First-principles data

compound  symmetry  system  theory  remark  result  expt.
KSrSb  Pnma  -  r2SCANh  -  formation energy -1.02 eV per atom  -
lithium iron fluoride LiFeF4  P2/c  -  r2SCAN+U  -  largest atomic moment 4.01 μB; magnetisation 0.00 T; lead of parallel spins over the best other order -8 meV per magnetic atom  -
Cs2LiVS4  Fddd  -  r2SCAN+rVV10  -  volume 30.0 Å³ per atom  volume 29.98 Å³/atom (diffraction)
Ti3Pd3SiP2  P-62m  -  r²SCAN  -  bulk modulus 183 GPa  -
NiCuZnGa intermetallic  F-43m  -  r²SCAN  -  formation energy -0.21 eV per atom  -
Sn2C8(P2O7)  P-3  -  PET-MAD, harmonic (on a structure that the potential relaxed and DFT didn't)  -  lowest optical phonon at Γ (negative if imaginary) by a learned potential -101 cm⁻¹; highest phonon at Γ without the LO shift by a learned potential 1402 cm⁻¹; lowest phonon among the waves that double the cell (negative if imaginary) by a learned potential -101 cm⁻¹; most imaginary phonon (negative, or 0 if there is none) by a learned potential -101 cm⁻¹; top of the phonon spectrum by a learned potential 1432 cm⁻¹  -
Y2In  P63/mmc  -  PBE  -  largest atomic moment 0.16 μB; magnetisation 0.06 T; size of the spin polarisation at Fermi level 38 %; lead of parallel spins over the best other order 2 meV per magnetic atom  -
silver palladium chromium fluoride AgPdCrF6  P42nm  -  r2SCAN+U  -  largest altermagnetic splitting 0.11 eV; mean altermagnetic splitting 0.020 eV; lead of the best altermagnetic order over the best other 2.6 meV per magnetic atom  -
half-Heusler TiNiSn  F-43m  -  PBE  -  volume 17.6 Å³ per atom  volume 17.44 Å³/atom (diffraction)
Ho5O5Br3Cl2  C2/m  -  HSE06  4f levels left out  calculated band gap 5.22 eV  -
LiNiSn intermetallic  P63/mmc  -  r²SCAN  -  density 6.74 g/cm³; energy above competing phases 24 meV/atom; cohesive energy 3.46 eV/atom; states at Fermi level 0.36 per eV per atom  -
PaO2Cl  Cmcm  spin-unpolarized  r2SCAN+rVV10  -  density 6.35 g/cm³; cohesive energy 6.88 eV/atom  -